In experiments on Ni (Fm-3m) at ambient pressure, the volume is 10.94 Å³/atom (diffraction). We ran SevenNet-0 (machine-learned potential) on nickel (Fm-3m) (at 4.5 GPa) and found that its cell volume per atom is 10.6 A^3/atom.
We ran DFT (PBEsol) on lead titanium oxide (P4mm) and found that its theoretical band gap is 1.63 eV.
We ran revPBE on tantalum monosulfide (Pnma) (remark: doubtful: it includes the strain energy of another functional's geometry) and found that its ΔEf is -0.62 eV/atom.
Experiment gives WS2 (single layer, P63/mmc) a hole mass of 0.4 m_e (monolayer, film, 110 K, ARPES). When WS2 (P63/mmc) (+1.5% shear strain between [11-20] and [0001]) is calculated with GFN1-xTB (tight binding), the hole effective mass mh* harmonically averaged over directions is 0.639 m_e, the ΔE vs. the undeformed cell is 0.151 meV atom⁻¹ and the stress in shear is 0.178 GPa.
When CoPt2Si6 (I4/mmm) is calculated with DFT (PBEsol), the cell volume per atom is 14.7 A^3/atom.
Experiment gives MgY (Pm-3m) a shear modulus of 26.8 GPa (Voigt average from measured stiffnesses). We ran DFT (r2SCAN) on CsCl-type MgY (started as Pmma) and found that its average DOS within approximately ±0.4 eV of the Fermi level is 0.972 states/eV per atom, its Hill shear modulus is 27.64 GPa, its E_VRH is 68.48 GPa, its energy relative to the CsCl-type phase is 0.070 meV atom⁻¹, its Poisson's ratio (Hill) is 0.239 and its polycrystalline longitudinal elastic wave velocity vl is 4.878 km/s.
When Sr2TiRuO6 (I4/m) (-0.8% biaxial strain in the (001) plane) is calculated with DFT (PBEsol) (remark: doubtful), the near-EF spin polarization is -51.26 %.
When ordered MgSe0.25Te0.75 (P-6m2) is calculated with DFT (r2SCAN), the theoretical Eg (direct) is 2.239 eV.